DFT results

Crystal, Space group, Theory, Remark, Result, observed
CdSb-type zinc monoantimonide, -, HSE06+D3, -, formation energy per atom -0.05 eV/atom, formation enthalpy = -3.6 kcal/mol (298 K)
C14 HfMn2, "P6_3/mmc, hexagonal", RPBE, in its own antiferromagnetic order, net spin moment 0.00 μ_B/atom, -
Ba2GdNbO6 (barium gadolinium niobate), "I4/m, tetragonal", revPBE+D3, -, volume per atom 15.3 Å3/atom, volume = 15.33 Å³/atom (diffraction)
perovskite potassium magnesium fluoride, -, B3LYP, "of the electrons alone, at long wavelengths", n 1.41; birefringence 0.000, "refractive index = 1.404 (powder, at 589 nm, grain immersion)"